First-principles data

| Formula | Space group | System | observed | Method | Remark | Result |
|---|---|---|---|---|---|---|
| Tl4PbBi3 | #140 | - | - | DFT (r2SCAN) | - | density 10.68 g/cm³; signed distance to the hull of all other phases (positive above) 52 meV/atom; atomisation energy per atom 2.22 eV per atom; density of states at the Fermi energy 0.41 per eV per atom |
| Li3B3Te2O12 | #230 | - | - | DFT (r2SCAN) | - | average volume per atom 8.7 Å3/atom |
| CrMnSi4 | #180 | double counting: fixed, bands: r2scan, kelvin: 600 | - | r2SCAN+DMFT at 600 K with a fixed double counting | with mostly assumed scattering | κ_e(600 K) from paramagnetic DMFT 8.6 W/(m·K) |
| NaGaSn3 | #62 | temperature: 300 | - | Boltzmann equation in PET-MAD, on a structure that the potential relaxed and DFT didn't | - | coherence (tunnelling) conductivity normalised to total κ_L at 300 K (BTE, MLIP force constants) 11.05 %; Γ_4ph/Γ_total of heat-carrying modes (300 K, BTE, ML potential) 10.9 %; κ-weighted median phonon MFP (MLIP, BTE, 300 K) 32.4 nm; BTE-calculated a-axis lattice thermal conductivity κ_L at T = 300 K using a machine learning potential (MLP) 1.16 W/(m·K); lattice thermal conductivity κ_b at 300 K from BTE calculations with an ML potential 1.81 W/(m·K); κ_ph ∥ c (300 K, BTE, ML potential) 1.50 W/(m·K) |
| Cs3Ag2GaS4 | #14 | - | - | r2SCAN+rVV10 | - | average volume per atom 32.5 Å3/atom |
| Rb2TlCdGaSe4 | #19 | - | - | DFT (r2SCAN) | - | calculated band-gap energy 2.18 eV |
| AlVO4 | P-1 | - | - | r2SCAN+rVV10 | - | G 60 GPa; E 154 GPa |
| HfOBr2 | #44 | - | - | DFT (r2SCAN) | - | average volume per atom 25.7 Å3/atom |
| NaCaAg2 | Fm-3m | - | - | DFT (r2SCAN) | - | average volume per atom 23.6 Å3/atom |
| Se6S2 | #70 | - | - | DFT (r2SCAN) | - | K_0 6 GPa |
| NaCl-type calcium telluride | - | - | volume = 31.93 Å³/atom (diffraction) | r2SCANh | - | average volume per atom 32.5 Å3/atom |
| Cu3Au-type ZrIr3 | - | - | - | r2SCAN+rVV10 | - | E_f -0.80 eV per atom |